Simulation summary

compound & symmetry & system & observed & method & remark & volume [Å³ per atom] \\
\hline
tetragonal BaGaAlSe4 & P4/nbm & biaxially strained by -0.75% in the (001) plane & - & r2SCAN+D3(BJ)-ATM+SOC & - & 28.4 \\
monoclinic Ag2La2ON3 & Pm & - & - & SevenNet-l3i5 (machine-learned potential) & - & 15.5 \\
rhombohedral WVTe4 & R3m & - & - & r2SCAN+rVV10 & - & 26.0 \\
tetragonal TaPd4 & I4/m & - & - & MACE-MPA-0 (machine-learned potential) & - & 15.6 \\
orthorhombic MgMnPt2 & Pmmm & ε_[110] = +1.5%, uniaxial & - & DFT-PBEsol & - & 14.8 \\
tetragonal Ba2As & I4/mmm & biaxially strained by +1.5% in the (100) plane & unstrained Ba2As (I4/mmm): volume 38.07 Å³/atom (diffraction) & DFT-HSE06 & - & 39.1 \\
CdZn2OTe2 & Imm2 & - & - & DFT-r2SCAN & - & 23.4 \\
tetragonal ordered PbS0.75Se0.25 & P4/mmm & - & - & MACE-MPA-0 (machine-learned potential) & - & 28.0 \\
orthorhombic ordered Ga0.8Al0.2Sb & Imm2 & - & - & DFT-HSE06 & - & 29.0 \\
orthorhombic ordered HfTa0.5Nb0.5Ge & Immm & - & - & DFT-r2SCAN & - & 18.2 \\
orthorhombic Ta3Mo & Immm & - & - & DFT-r2SCAN & - & 17.4 \\
V2NAs & P63/mmc & - & - & HISS+SOC & doubtful: it relaxed to a cell whose proportions differ from the given one's by over 8% & 11.4 \\
cubic TiNb3C4 & Pm-3m & - & - & DFT (LDA) & - & 10.6 \\
rhombohedral ordered Zn0.5Mg0.5Se0.25Te0.75 & R3m & ε_[11-20] = +1%, uniaxial & - & DFT-PBEsol & - & 28.9 \\
Cu2NiSiO4 & P2/m & +0.8% uniaxial strain along [001] & - & DFT-HSE06 & - & 10.1 \\
tetragonal BaRuAs & P4/nmm & biaxially strained by -2% in the (001) plane & - & PET-OMat-S (machine-learned potential) & - & 28.9 \\